{"formula": "ordered ZnSe0.5Te0.5", "sg": "R3m, rhombohedral", "xc": "PBE0", "computed bandgap [eV]": 2.2, "experiment": "ZnSe0.5Te0.5 (alloy, F-43m): band gap = 2.12 eV"}
{"formula": "SnAs2Se2Te2", "case": "sheet", "xc": "HSE06", "remark": "doubtful", "electron affinity χ [eV]": 4.3}
{"formula": "anatase-type zirconium dioxide", "sg": "I41/amd, tetragonal", "case": "-1% (110) biaxial strain", "xc": "rigid-ion Morse (force field)", "V/N [A^3/atom]": 14, "experiment": "unstrained ZrO2 (P21/c): volume = 11.72 Å³/atom (diffraction)"}
{"formula": "YGdO3", "sg": "P3m1", "xc": "HSE06", "net spin moment [μB per atom]": 1.4}
{"formula": "Pd2Ni2GeSi", "sg": "P-6, hexagonal", "xc": "PBE", "formation energy [eV per atom]": -0.5}
{"formula": "titania(B)", "xc": "PBE", "electron effective mass m* [m_e]": 1.99, "experiment": "TiO2 (anatase, I41/amd): electron mass = 1 m_e (smallest effective mass, slightly oxygen-deficient)"}
{"formula": "HfTaN2", "sg": "P-6m2, hexagonal", "case": "ε_[0001] = +0.5%, uniaxial", "xc": "PET-OMAD-S (machine-learned potential)", "minimum optical phonon frequency ω_min at the Γ point (imaginary modes negative) [cm^-1]": 111.4}
{"formula": "Pb7GeO8", "sg": "Cm, monoclinic", "xc": "rev-vdW-DF2", "V/N [A^3/atom]": 19}
{"formula": "PtHg2", "sg": "P4/mmm, tetragonal", "case": "ε_[110] = +1.5%, uniaxial", "xc": "PBEsol", "remark": "without LO-TO splitting", "highest optical phonon frequency at Γ [cm^-1]": 168}
{"formula": "MnS2", "sg": "Fd-3m", "case": "+0.75% uniaxial strain along [111]", "xc": "MACE-MPA-0 (machine-learned potential)", "strain energy [meV/atom]": 0.238, "longitudinal stress in uniaxial tension (+) or compression (−) [GPa]": 0.540}
{"formula": "Hf4CO3", "sg": "Pmmm, orthorhombic", "xc": "MACE-MPA-0 (machine-learned potential)", "V/N [A^3/atom]": 12}
{"formula": "perovskite cesium cadmium fluoride", "xc": "PBE+D4", "electron effective mass m* [m_e]": 0.41}
{"formula": "AlB2N2P", "sg": "Amm2, orthorhombic", "xc": "mBJ", "computed bandgap [eV]": 1.6}
{"formula": "WReS4", "sg": "P21/m, monoclinic", "case": "pressurized to 3 GPa", "xc": "LAK", "DOS within ~0.4 eV of EF [states/eV per atom]": 0.291}
{"formula": "AlB3N4", "sg": "P-6m2", "xc": "rev-vdW-DF2", "formation energy [eV per atom]": -0.7}
{"formula": "MgPb", "sg": "Pmma", "xc": "PBEsol", "V/N [A^3/atom]": 25}